{"compound": "fluorite-type LuH2", "method": "DFT-PBE", "volume [Å³/atom]": 10.5, "experimental value": "volume 10.62 Å³/atom (diffraction)"}
{"compound": "Ni3In2S2 shandite", "method": "PET-OMat-S (machine-learned potential)", "volume [Å³/atom]": 16.4}
{"compound": "Ga2ScN3", "space_group": "I-4m2, #119", "method": "DFT-PBEsol", "volume [Å³/atom]": 12.3}
{"compound": "HfTa3C4", "space_group": "P4/mmm, #123", "method": "BLYP", "volume [Å³/atom]": 11.9}
{"compound": "rhombohedral KNbO3", "system": "-1.5% biaxial strain in the (0001) plane", "method": "LAK", "volume [Å³/atom]": 13.1, "experimental value": "unstrained KNbO3 (P4mm): volume 12.98 Å³/atom (diffraction)"}
{"compound": "SrAuSb", "space_group": "P63/mmc, #194", "method": "PET-OMAD-S (machine-learned potential)", "volume [Å³/atom]": 27.2, "experimental value": "volume 27.40 Å³/atom (diffraction)"}
{"compound": "A-type Sc2O3", "method": "DFT-PBE", "volume [Å³/atom]": 11.2, "experimental value": "Sc2O3 (Ia-3): volume 11.96 Å³/atom (diffraction)"}
{"compound": "ordered AlP0.5Sb0.5", "space_group": "P-4m2, #115", "system": "+1% uniaxial strain along [100]", "method": "DFT-PBEsol", "volume [Å³/atom]": 24.6}
{"compound": "tetragonal BaO2", "method": "DFT-PBEsol", "volume [Å³/atom]": 16.0, "experimental value": "volume 16.52 Å³/atom (diffraction)"}
{"compound": "ordered Sr1.5Ca0.5ZnN2", "space_group": "Amm2, #38", "method": "PET-OMAD-S (machine-learned potential)", "volume [Å³/atom]": 17.9}
{"compound": "cubic BP", "system": "-0.5% uniaxial strain along [111]", "method": "PET-OMAD-S (machine-learned potential)", "volume [Å³/atom]": 11.5, "experimental value": "unstrained BP (F-43m): volume 11.77 Å³/atom (diffraction)"}
{"compound": "ordered Ge0.25Si0.75", "space_group": "P3m1, #156", "method": "GFN1-xTB (tight binding)", "volume [Å³/atom]": 22.5}